Compound	Symmetry	System	Functional	Remark	Result	measured
α-cristobalite SiO2	P41212	(100) surface, 5.1 Å film	HSE06@PBE	-	theoretical direct gap Eg,dir 7.584 eV	bulk SiO2 (P42/mnm): optical gap = 8.75 eV (single crystal, 290 K, optical absorption threshold)
KInBr2	P-3m1, trigonal	neutral bromine self-interstitial (Br_i), 36-atom supercell, elemental reference states	DFT-PBEsol	doubtful: it includes the strain energy of another functional's geometry	formation energy E_f -0.10 eV	-
MnBi	P63/mmc	(10-10) surface, 7.5 Å film	WC	-	surface energy γ 0.88 J m⁻²	-
geikielite (MgTiO3)	R-3, rhombohedral	(11-20) surface, slab thickness = 7.6 Å	DFT-PBEsol	doubtful: it includes the strain energy of another functional's geometry	surface energy γ 1.52 J m⁻²	-
WTaS2Se2	P-6m2, hexagonal	neutral tungsten-on-tantalum antisite (W_Ta), 24-atom supercell, elemental reference states	MACE-MPA-0 (machine-learned potential)	doubtful: it includes the strain energy of another functional's geometry	formation energy E_f 0.46 eV	-
HfZrMo2Si2	Pmc21, orthorhombic	neutral hafnium-on-zirconium antisite (Hf_Zr), 24-atom supercell, elemental reference states	DFT-PBEsol	-	formation energy E_f 0.08 eV	-
(1 0 0)-oriented WTiO4 surface	Imm2, orthorhombic	slab thickness = 6.0 Å	DFT-PBEsol	doubtful: the gap is so narrow that the bands may be crossed or inverted	theoretical direct gap Eg,dir 0.085 eV	-
Na3Ag2Cl5	C2/m, monoclinic	magnesium replacing sodium (Mg_Na) (site 1 of 2), 1 of 9 replaced	DFT-PBEsol	doubtful: it includes the strain energy of another functional's geometry	energy of substitution 1.44 eV	-
HfNi3	P63/mmc	(0001) surface, 10.7 Å film	RPBE	-	WF 4.17 eV	-
In3P2Sb	I-4m2, tetragonal	-	DFT-r2SCAN	-	theoretical direct gap Eg,dir 0.348 eV	-
SnMoO5	P21/m, monoclinic	two-dimensional structure, 2-layer slab	rev-vdW-DF2	-	VBM depth below vacuum 8.46 eV	-
BN	P-6m2	sheet, 2 layers	DFT-HSE06	-	theoretical band gap 5.76 eV	BN (P-6m2): optical gap = 5.83 eV (film, 1 layer, UV-vis absorption)
Ru2CoCuAl8	P4/mmm, tetragonal	-	PET-OMat-S (machine-learned potential)	doubtful: the cell and its end members may not have kept one structure	ΔH_mix relative to RuCuAl4 (I422) and RuCoAl4 (I422) -5.413 meV per atom	-
In8AlGa3P12	P1, triclinic	-	PBE+D4	doubtful: it includes the strain energy of another functional's geometry	ΔH_mix relative to In2GaP3 (Cm) and In2AlP3 (Cm) 0.250 meV per atom	-
(0001)-oriented A-type Lu2O3 surface	-	slab thickness = 17.3 Å	WC	-	theoretical direct gap Eg,dir 3.662 eV	bulk Lu2O3 (cubic, Ia-3): band gap = 5.8 eV
2H-SnS2	-	chlorine replacing sulfur (Cl_S), 1-in-18 doping, with +1.6% equibiaxial strain parallel to (0001)	PBE+D3(BJ)	-	energy of substitution -0.28 eV	-
ordered Mo0.5W0.5Te2	C2/m, monoclinic	two-dimensional structure, 2-layer slab	rVV10	-	theoretical band gap 0.97 eV	-
MgZnCd3In3	P1, triclinic	-	DFT-PBEsol	-	average distance between Zn and its 12 nearest neighbours 3.113 Å	-
ordered ZnS0.5Se0.5	R3m, rhombohedral	-	PET-OMat-S (machine-learned potential)	-	atomic volume 21.9 Å³/atom	-
ordered Ba0.75Sr0.25Si2	R32, rhombohedral	-	DFT-PBEsol	-	unit-cell parameter a 9.347 Å; cell length c 11.53 Å	-
Ba3Si6N2O12	P-3, trigonal	-	DFT-r2SCAN	-	formation energy -2.97 eV per atom	-
ZrTi3Re8	P3m1	-	DFT-PBEsol	-	DOS within ~0.4 eV of EF 1.064 states/eV per atom; Voigt–Reuss–Hill shear modulus 72.39 GPa; Hill Young's modulus EH 199.6 GPa; Γ-point frequency of the computational cell's topmost phonon branch 272.6 cm⁻¹; ΔH_mix relative to ZrRe2 (P63/mmc) and TiRe2 (P63/mmc) 3.332 meV per atom; Poisson's ratio (Voigt–Reuss–Hill average) 0.379	-
Sn2GeSiO8	Pm, monoclinic	neutral tin-on-germanium antisite (Sn_Ge), calculated in a cell of 48 atoms	DFT-PBEsol	-	average outward displacement of the defect's nearest neighbors 0.117 Å; largest displacement magnitude among host-lattice atoms 0.129 Å	-
(11-20)-oriented SnGeSTe surface	R3m, rhombohedral	slab thickness = 4.1 Å	HSE06@PBE	-	theoretical band gap 1.56 eV	-
ScPdZnAl	F-43m, cubic	-	DFT-PBE	-	elastic stiffness constant C44 57.55 GPa; Poisson's ratio (Voigt–Reuss–Hill average) 0.358; longitudinal wave velocity of the polycrystalline aggregate 4.987 km s⁻¹; polycrystalline transverse sound velocity 2.344 km s⁻¹; Debye temperature (elastic) 309.6 K	-
ordered W0.5Mo0.5O3	P4cc, tetragonal	vanadium replacing tungsten, 1 of 4 replaced	RPBE	doubtful: the moment doesn't fit the electron count, so bands are partly filled on this k-mesh	M_tot per cell 0.636 μ_B; max. atomic spin moment ms 0.107 μ_B	-
(11-20)-oriented Al2CO surface	P-6m2, hexagonal	slab thickness = 3.4 Å	DFT-PBE	doubtful: it includes the strain energy of another functional's geometry	surface energy γ 1.07 J m⁻²	-
YLuN2	P4/mmm	-	PET-MAD-S 1.6 (machine-learned potential)	-	Debye temperature (elastic) 537.5 K	-
(11-20)-oriented MgZn4S4Se surface	R3m, rhombohedral	slab thickness = 7.7 Å	PET-MAD-S 1.6 (machine-learned potential)	-	surface energy γ 0.52 J m⁻²	-
chalcopyrite CdSiAs2	I-42d, tetragonal	-	WC	-	formation energy -0.09 eV per atom	formation enthalpy = -0.193 eV/atom
Zn2STe	P3m1	(11-20) surface, 6.1 Å film	HSE03	-	theoretical band gap 2.82 eV	bulk ZnS0.5Te0.5 (alloy): band gap = 2.36 eV
rutile TiO2	P42/mnm	-	Buckingham (force field)	-	atomic volume 10.1 Å³/atom	volume = 10.41 Å³/atom (diffraction)